formula	space group	case	functional	result	experiment
perovskite TiGdO3	-	-	r2SCAN+U	largest local moment 6.83 μ_B; μ0M 1.18 T; lowest energy among non-FM spin configurations, referenced to FM -25 meV per magnetic atom	net moment = 1.2 μB/atom (by magnetometry, on a single crystal)
monoclinic Rh2Ac5O12	No. 12	-	r2SCAN meta-GGA	bulk modulus B 127 GPa	-
rhombohedral SnZn2O4	No. 148	-	an independent-particle absorption spectrum (r2SCAN, shifted to HSE06's gap)	calculated blueshift of the optical absorption onset from the electronic band gap 0.36 eV; refractive-index anisotropy at 589 nm 0.024	-
(20-21)-oriented hexagonal GaNi3Nb2 surface	No. 194	-	r2SCAN meta-GGA	γ_surf 2.39 J m⁻²	-
delafossite CuLaO2	-	-	r2SCAN meta-GGA	net spin moment 0.00 μB/atom	-
kesterite-type ZnCu2SiS4	-	-	r2SCAN+rVV10	E_form -0.68 eV per atom	-
CuSc5S8	F-43m	(311) surface	r2SCAN meta-GGA	γ_surf 0.56 J m⁻²	-
takedaite (Ca3B2O6)	-	temperature: 60	r2SCAN meta-GGA	lattice thermal conductivity κL in the c direction at 60 K from the phonon BTE with the r2SCAN functional 8.39 W m⁻¹ K⁻¹	-
tetragonal Hf2CaBaO6	No. 107	-	r2SCAN+rVV10	crystallographic density Dx 7.41 g/cc; decomposition energy (negative if stable) 82 meV/atom; E_coh 7.13 eV per atom	-
(001)-oriented monoclinic V2Hf2C3 surface	No. 12	-	r2SCAN meta-GGA	γ_surf 2.45 J m⁻²	-
(041)-oriented orthorhombic HfTe5 surface	No. 63	-	r2SCAN+D4	γ_surf 0.19 J m⁻²	-
cubic Cr2ZnO4	No. 227	-	r2SCAN+U	rigidity modulus 79 GPa; tensile modulus 209 GPa	-
hexagonal IrMg3	No. 194	-	r2SCAN, with independent particles	imaginary refractive index k of the film at 193 nm 1.33; film RI at 193 nm 1.27; thickness for OD 3 at 193 nm 83 nm	-
cubic SnZrSrBaO6	No. 216	-	r2SCAN+rVV10	crystallographic density Dx 6.29 g/cc; decomposition energy (negative if stable) 21 meV/atom; E_coh 6.18 eV per atom	-
Y2SiSe	I41/amd	temperature: 300, mass of: Se, mass: 32.0	Boltzmann equation in r2SCAN, with Se's mass set to 32	mean relative phonon linewidth at 300 K (BTE, r2SCAN, one element's mass changed) 0.65 %; wave-like tunneling fraction of the lattice thermal conductivity at 300 K from the Boltzmann transport equation in r2SCAN with the mass of one element altered 0.89 %; Γ_4ph/Γ_total of heat-carrying phonons at 300 K (r2SCAN, BTE, mass of one element changed) 6.7 %; phonon MFP at 50% κL accumulation at 300 K from the r2SCAN BTE with the atomic mass of one element modified 70.0 nm	-
rhombohedral Bi4Te3S3	No. 160	-	r2SCAN+rVV10	lowest optical phonon frequency at Γ 14 cm^-1; highest Γ-point phonon frequency including LO–TO splitting 239 cm^-1; out-of-plane static dielectric constant 15.31	-